Computed values

When monoclinic V<sub>2</sub>MnCoO<sub>7</sub> (space group C2) is calculated with HSE06, the largest spin moment on one atom is 4.415 μB. When LiFeS2O8 (space group C2/m) is calculated with SCAN, the largest spin moment on one atom is 4.185 μB. As measured, LiFeS2O8 (P21/c) has an ordered moment of 4.33 μB (for Fe, 1.85 K, neutron powder diffraction). We ran LDA on K2Mn2O3 (space group P21/c) (-0.75% biaxial strain in the (100) plane) and found that its largest spin moment on one atom is 4.705 μB. When α-chromia (under an applied pressure of 10 GPa) is calculated with SCAN, the largest spin moment on one atom is 2.682 μB. As measured, Cr2O3 (corundum, R-3c) at ambient pressure has an ordered moment of 2.8 μB (for Cr, neutron diffraction). We ran PBE+U on orthorhombic NiAgAsO<sub>4</sub> (space group Cmcm) and found that its largest spin moment on one atom is 1.820 μB. When MnRh2O4 (space group Fd-3m) is calculated with PBEsol, the largest spin moment on one atom is 4.191 μB. When orthorhombic Al<sub>8</sub>EuCa (space group Cmmm) is calculated with PBEsol, the largest spin moment on one atom is 7.026 μB. We ran PBE on cubic In<sub>12</sub>Tl<sub>2</sub>Mn<sub>7</sub>Zr<sub>9</sub> (space group Fm-3m) and found that its largest spin moment on one atom is 2.120 μB. We ran PBE on cubic Co<sub>3</sub>Fe<sub>8</sub>Si<sub>5</sub> (space group Pm-3m) and found that its largest spin moment on one atom is 1.740 μB. We ran r2SCAN on In2Cr4O9 (space group Pbam) and found that its largest spin moment on one atom is 2.850 μB. When monoclinic CoAu<sub>2</sub>SiO<sub>4</sub> (space group Pc) is calculated with PBE+U, the largest spin moment on one atom is 2.710 μB. We ran PBE+U on trigonal Mo<sub>2</sub>VCsO<sub>8</sub> (space group P-3m1) (under an applied pressure of 4 GPa) and found that its largest spin moment on one atom is 1.712 μB. When monoclinic lithium manganese(III) oxide (space group P2/c) is calculated with rSCAN, the largest spin moment on one atom is 3.609 μB. Experiment gives LiMnO2 (Pmmn) an ordered moment of 3.69 μB (for Mn, 11 K, neutron powder diffraction). We ran r2SCAN on orthorhombic MnScCa<sub>2</sub>O<sub>5</sub> (space group Ima2) and found that its largest spin moment on one atom is 3.690 μB. When cubic NiTiLa<sub>2</sub>O<sub>6</sub> (space group Fm-3m) is calculated with r2SCAN+rVV10, the largest spin moment on one atom is 1.629 μB. As measured, NiTiLa2O6 (P21/c) has an ordered moment of 2.05 μB (for Ni, 1.5 K, neutron powder diffraction). We ran PBE+U on orthorhombic Co<sub>2</sub>BO<sub>3</sub>F (space group Pnma) and found that its largest spin moment on one atom is 2.760 μB.